Computed values

With OFR2, we obtain for Cd3HgSe4 in P-43m an excess enthalpy over a mechanical mixture of F-43m CdSe and F-43m HgSe of 3.485 meV atom⁻¹.
Calculations on PbSiC in P-3m1 with DFT-PBEsol yield a mean atomic volume of 20.9 A^3/atom.
With DFT-r2SCAN, we obtain for MoNi in Pmma ([001]–[100] shear strain: +6.75%) (remark: without LO-TO splitting) a top zone-centre optical mode of 275 cm^-1.
Calculations on ordered Zr0.25Ti0.75B in Pmm2 with DFT-PBEsol yield an electron-phonon resistivity at 300 K of 27.4 μΩ·cm.
With DFT (LDA), we obtain for YSn3As4 in Pm-3m (remark: doubtful) an average DOS within approximately ±0.4 eV of the Fermi level of 0.315 states/eV per atom.
Calculations on RbTlPdF3Br in Pm (+2% biaxial strain in the (001) plane) with DD-r2SCANH yield a calculated VBM–CBM gap of 4.61 eV.
With DFT (LDA), we obtain for TaNb3CN3 in P3m1 a calculated VBM–CBM gap of 0.00 eV.
Calculations on Al2S2Se in Imm2 with DFT-PBEsol yield an isotropic aggregate VS of 2.650 km s⁻¹ and a θD from the mean sound velocity of 311.2 K.
With DFT-r2SCAN, we obtain for Ti6RhNi in Pm-3 a volumetric mass density of 6.115 g/cc, an average nearest-neighbor distance ⟨dNN⟩ of 2.507 angstrom, a lattice parameter along the a axis of 4.958 angstrom and a ⟨d⟩ from the Ti site to its 14 NNs of 2.881 angstrom.
Calculations on ordered W1.5Mo1.5Rh in P-4m2 with DFT-HSE06 yield a mean atomic volume of 15.0 A^3/atom.
Calculations on Sn3Se4TeS in Cm with rVV10 yield a formation energy of -0.28 eV atom⁻¹.
With GFN1-xTB (tight binding), we obtain for ordered Sn0.875Si0.125 in R3m (remark: without LO-TO splitting) a top zone-centre optical mode of 323 cm^-1.
With r2SCAN+D3(BJ), we obtain for Cs2PbCl3I in I4mm a calculated direct band gap of 2.910 eV.
Calculations on Ta3Fe3Ni3AlGa2 in Imm2 with DFT-HSE06 yield a net spin moment of 0.50 μB/atom.
Calculations on WAs2 in P6_3/mmc with MACE-MPA-0 (machine-learned potential) (remark: doubtful: it relaxed to a cell whose proportions differ from the given one's by over 8%) yield an elastic constant C44 of 12.42 GPa, a ν_VRH of 0.369, a polycrystalline longitudinal sound velocity of 4.093 km s⁻¹, an isotropic aggregate VS of 1.864 km s⁻¹ and a θD from the mean sound velocity of 235.0 K.
As measured, HfS3 (P21/m) has a band gap of 2.45 eV (monoclinic P2_1/m, single crystal, UV-VIS absorption). Calculations on HfS3 in P2_1/m with r2SCANh yield a calculated VBM–CBM gap of 1.99 eV.
With DFT-PBEsol, we obtain for ordered CaGa1.5Al0.5 in Cm a wavenumber of the lowest-lying optical phonon at the Brillouin zone centre (negative if imaginary) of 100.5 cm^-1.
Calculations on ordered HgTeSe1.5S0.5 in Cm (+1.5% equibiaxial strain in (001)) with PET-OMat-S+D3(BJ) (machine-learned potential) yield a wavenumber of the lowest-lying optical phonon at the Brillouin zone centre (negative if imaginary) of 23.92 cm^-1.
With HSE12, we obtain for 1T-NbTe2 (under uniaxial strain of +2.25% in the [11-20] direction, other dimensions fixed) an average DOS within approximately ±0.2 eV of the Fermi level of 0.507 states/eV per atom and a Fermi velocity averaged over the Fermi surface of 5.662 10⁵ m/s.
With DFT-PBEsol, we obtain for VPd in Pmma a lattice parameter along the a axis of 4.322 angstrom, a b-axis lattice constant of 2.652 angstrom, a unit-cell parameter c of 4.760 angstrom, a volumetric mass density of 9.577 g/cc, an average nearest-neighbor distance ⟨dNN⟩ of 2.643 angstrom and a shortest center-to-vertex distance in the Pd coordination polyhedron of 2.643 angstrom.
Calculations on ordered MoTe0.25S0.25Se1.5 in Cm with MACE-MPA-0+D3(BJ) (machine-learned potential) yield a modulus of rigidity (Hill average) of 31.29 GPa, a Hill-averaged Young's modulus of 78.41 GPa, a max. Γ phonon freq. (computed cell) of 390.0 cm^-1, an excess enthalpy over a mechanical mixture of C2/m Mo2SSe3 and C2/m Mo2TeSe3 of 1.307 meV atom⁻¹ and a ν_VRH of 0.253.
With DFT-r2SCAN, we obtain for YScIn2N4 in P4/mmm (+1.2% equibiaxial strain in (001)) a (001) out-of-plane strain of -0.890 %.
Calculations on TaAlSi in Fdd2 with PET-OMAD-S (machine-learned potential) yield a mean atomic volume of 15.2 A^3/atom.
With PET-MAD-S 1.6 (machine-learned potential), we obtain for Y3CuSnS7 in P6_3 a mean atomic volume of 21.4 A^3/atom.